Simulation summary

* C1 Si9 (No. 160): MACE-MPA-0 (machine-learned potential) average volume per atom 18.5 Å³ per atom
* Ba1 Bi1 Mn2 Sb1 (No. 156): LDA average volume per atom 27.1 Å³ per atom
* Hg5 S3 Se2 (No. 8): Stillinger-Weber (force field) (remark: without LO-TO splitting) maximum zone-center phonon frequency (no LO-TO splitting) 344 1/cm
* double perovskite strontium gallium tantalate (No. 225): LAK average volume per atom 12.6 Å³ per atom; vs experiment: Sr2GaTaO6 (I4/m): volume 12.27 Å³/atom (298 K, diffraction)
* Br1 Cl1 Na2 (No. 166), (10-10) biaxial strain, ε = +1%: PBE+D3(BJ) strain energy per atom 0.647 meV/atom, mean biaxial stress (tension positive) 0.436 GPa
* Sc3InAlN5 (scandium indium aluminum nitride) (No. 44), (001) biaxial strain, ε = -1.5%: PBE average volume per atom 11.0 Å³ per atom
* zinc tin nitride (No. 156): PBEsol mass per unit volume 6.510 g/cm^3, mean distance to the closest neighbouring atom 2.039 Å, cell parameter a 3.381 Å, lattice parameter c 5.464 Å, average distance from the Sn site to the atoms in its nearest-neighbour shell 2.022 Å
* rhombohedral lanthanum oxyfluoride (No. 166): PBEsol low-frequency dielectric constant 14.3
* MoReS4 (molybdenum rhenium sulfide) (No. 8), +1.2% uniaxial strain parallel to [010]: PBEsol computed energy band gap 0.00 eV
* zirconium oxide (No. 137): PBEsol (remark: without LO-TO splitting) maximum zone-center phonon frequency (no LO-TO splitting) 641 1/cm; vs experiment: highest zone-centre phonon 648 cm⁻¹ (tetragonal, powder, Raman spectroscopy)
* MgZnO2 (magnesium zinc oxide) (No. 12): LDA (remark: doubtful: it includes the strain energy of another functional's geometry) heat of formation -2.30 eV per atom
* alpha-cristobalite silicon dioxide (No. 92), +2.4% uniaxial strain parallel to [100]: PBE electron band mass 0.83 mₑ; vs experiment: SiO2 (amorphous): electron mass 0.5 m_e (film, tunnelling effective mass, thermally grown thin oxide, Fowler-Nordheim tunnelling)
* Ag2InVO5 (silver indium vanadium oxide) (No. 99): PBEsol (remark: doubtful) density of states within about 0.2 eV of the Fermi energy 0.203 states/eV per atom
* HfNbN2 (hafnium niobium nitride) (No. 123): LDA density of states within about 0.2 eV of the Fermi energy 0.456 states/eV per atom, mean carrier speed at the Fermi energy 7.963 10⁵ m/s
* Se4 Te2 Ti3, 2D slab: rev-vdW-DF2 density of states within about 0.2 eV of the Fermi energy 0.388 states/eV per atom
* Co-Pt-Al compound CoPtAl2 (No. 123): PBE density of states within about 0.2 eV of the Fermi energy 0.327 states/eV per atom, mean carrier speed at the Fermi energy 6.803 10⁵ m/s, degree of spin polarisation around EF 24.75 %, largest atomic spin magnetic moment 0.784 μB
* S1 Se1 Zr1, 2D slab, at the lattice parameters of SnSSe: RPBE electron affinity (EA) 5.04 eV
* Ba-Cd-La compound BaCd4La (No. 216): PET-OMAD-S (machine-learned potential) average volume per atom 26.7 Å³ per atom
* anti-Ruddlesden–Popper Ca4Bi2O: LDA elastic stiffness constant C33 95.74 GPa, elastic stiffness constant C44 28.28 GPa, Hill-averaged Poisson ratio 0.224, vL (polycrystal) 4.208 km/s, polycrystalline shear wave velocity 2.510 km/s, θD^el 283.4 K
* HfTe2 (P-3m1): optB88-vdW frequency of the lowest Γ-point optical mode (negative values denote imaginary frequencies) 94.96 1/cm
* SnO, sheet: PBEsol computed energy band gap 2.94 eV
* TaV2CN2 (P3m1): MACE-MPA-0 (machine-learned potential) heat of formation -0.67 eV per atom
* hexagonal molybdenum phosphide, (0001) biaxial strain, ε = +2%: PBEsol average volume per atom 14.5 Å³ per atom; vs experiment: unstrained MoP (P-6m2): volume 14.35 Å³/atom (diffraction)
* PdCo2NiSi8 (palladium cobalt nickel silicide) (No. 12): r2SCAN average volume per atom 13.3 Å³ per atom
* ScGaO3 (scandium gallium oxide) (No. 8): r²SCAN+D3(BJ) (remark: doubtful) directionally averaged hole effective mass (harmonic mean) 1.953 mₑ
* LaCo3B4O12 (C2): PBE+U magnetic moment per atom 0.20 μB per atom
* C2 Ge5 Si1 (No. 160): PET-MAD-S 1.6 (machine-learned potential) average volume per atom 16.7 Å³ per atom
* indium(III) fluoride (No. 221): PBEsol G_VRH 35.14 GPa, Hill Young's modulus EH 93.41 GPa, elastic stiffness constant C11 228.9 GPa, elastic stiffness constant C12 22.31 GPa, elastic stiffness constant C44 13.58 GPa
* TaV2C3 (tantalum vanadium carbide) (No. 187): SevenNet-l3i5 (machine-learned potential) average volume per atom 11.7 Å³ per atom
* NiAl2 (I4/mmm): PBE average volume per atom 13.5 Å³ per atom
* Li-Ag-In-Pb compound Li4AgInPb2 (No. 166): TPSS density of states within about 0.2 eV of the Fermi energy 0.320 states/eV per atom
* Ag-Cu-Sn compound AgCuSn (No. 107), external pressure of 16 GPa: PBEsol+D3(BJ) average volume per atom 14.8 Å³ per atom